crystal & space group & method & bulk modulus [GPa] & experiment \\
\hline
LaIr2SnAs & P4/nmm & DFT-r2SCAN & 146 & - \\
Ba5Sr7 & #12 & DFT-r2SCAN & 10 & - \\
C26H22Cu3N8O10 & #2 & r2SCAN+rVV10 & 28 & - \\
In2Se3 & #109 & r2SCAN+rVV10 & 19 & In2Se3 (beta' (monoclinic, layered), C2/m): bulk modulus = 41.7 GPa (powder, synchrotron XRD in diamond anvil cell) \\
U2Pd2Sn & P4/mbm & DFT-r2SCAN & 96 & - \\
LaRh2Ga & #59 & DFT-r2SCAN & 98 & - \\
scottyite (BaCu2Si2O7) & - & DFT-r2SCAN & 94 & - \\
MgTi2O5 & Cmc21 & DFT-r2SCAN & 176 & MgTi2O5 (karrooite (pseudobrookite type), Cmcm): bulk modulus = 158 GPa (disordered cations, K' fixed at 4, high-pressure X-ray diffraction) \\
C28H40O2 & #2 & r2SCAN+rVV10 & 10 & - \\
YAu & Cmcm & DFT-r2SCAN & 90 & - \\
Ti8FeZn3 & #123 & DFT-r2SCAN & 130 & - \\
CaY2InN & P4/mmm & DFT-r2SCAN & 80 & - \\
PtTiO4 & #109 & DFT-r2SCAN & 247 & - \\
La2IrAg & #11 & DFT-r2SCAN & 55 & - \\
Ba2RhZnN & #123 & r2SCAN+rVV10 & 61 & - \\
PtBr2 & R-3m & r2SCAN+rVV10 & 16 & - \\
SrLa3Te4 & Cmmm & r2SCAN+rVV10 & 54 & - \\
La4As3S & #65 & r2SCAN+rVV10 & 75 & - \\
PtCu4Au3 & #139 & DFT-r2SCAN & 172 & - \\
Ba2In2SnBi4 & #12 & r2SCAN+rVV10 & 31 & - \\
CaSeO3 & #4 & DFT-r2SCAN & 23 & - \\
Y4Ni2InSi4 & #12 & DFT-r2SCAN & 101 & - \\
Hf2TiGa & P4/mmm & DFT-r2SCAN & 107 & - \\
sillenite-type Bi12TiO20 & - & DFT-r2SCAN & 61 & - \\
TiAgIn2 & #123 & DFT-r2SCAN & 91 & - \\
Zr5BBi3 & #193 & DFT-r2SCAN & 108 & - \\
La2CoCu3 & #25 & DFT-r2SCAN & 71 & - \\
CeCr2B6 & #71 & DFT-r2SCAN & 249 & - \\
IrPt2Cu & #65 & DFT-r2SCAN & 274 & - \\
La2Co4Ge3As & #99 & DFT-r2SCAN & 109 & - \\
Ti2Ta2Mo3 & #12 & DFT-r2SCAN & 200 & - \\
Sr2RhPdAl4 & #38 & DFT-r2SCAN & 58 & - \\